YAg2Zn2 [C2/m] | r2SCAN | average volume per atom: 18.7 A^3/atom
US4I [P-1] | r2SCAN+rVV10 | average volume per atom: 26.3 A^3/atom
ordered BaMg2.5Zn1.5 [Ibam] | r2SCAN | average volume per atom: 27.6 A^3/atom
Ba4SmRu3O12 [Cm] | r2SCAN | average volume per atom: 14.8 A^3/atom
Mn2Pd4Au3 [C2/m] | r2SCAN | average volume per atom: 15.8 A^3/atom
Ba3DyRhO6 [R-3c] | r2SCAN | average volume per atom: 16.1 A^3/atom
HfNb4S8 [P6_3/mmc] | r2SCAN | average volume per atom: 19.1 A^3/atom
NiPtCu [P4/nmm] | r2SCAN | average volume per atom: 12.5 A^3/atom
KZrVF7 [Pnna] | r2SCAN+U | average volume per atom: 14.0 A^3/atom; vs measured: volume = 14.17 Å³/atom (diffraction)
TlScGeSe3 [P2_1/m] | r2SCAN+rVV10 | average volume per atom: 26.6 A^3/atom
Y4SnSbSe2 [P2/m] | r2SCAN+rVV10 | average volume per atom: 26.8 A^3/atom
Tm2YbS4 [Pnma] | r2SCAN | average volume per atom: 22.4 A^3/atom
Mg11Rh2 [I-43m] | r2SCAN | average volume per atom: 19.3 A^3/atom
SrCuAl2 [R3m] | r2SCAN | average volume per atom: 22.9 A^3/atom
Ca3N [P6_3/mcm] | r2SCAN+rVV10 | average volume per atom: 29.1 A^3/atom
SrPt2P3 [P2_1/c] | r2SCAN | average volume per atom: 21.8 A^3/atom
Pd2Pt5Sb [Pbam] | r2SCAN | average volume per atom: 15.8 A^3/atom
Fr2LuAgF6 [Fm-3m] | r2SCAN | average volume per atom: 19.7 A^3/atom
Zr6C2NS3 [C2/m] | r2SCAN | average volume per atom: 15.5 A^3/atom
Hf2V4Ga3C3 [C2/c] | r2SCAN | average volume per atom: 12.8 A^3/atom
Co5Ir [Cmmm] | r2SCAN | average volume per atom: 11.6 A^3/atom
V2MoCo9 [P4/mmm] | r2SCAN | average volume per atom: 11.0 A^3/atom
K5NaF6 [C2/m] | r2SCAN | average volume per atom: 17.7 A^3/atom
NbMoIrPt [Pmmm] | r2SCAN | average volume per atom: 15.4 A^3/atom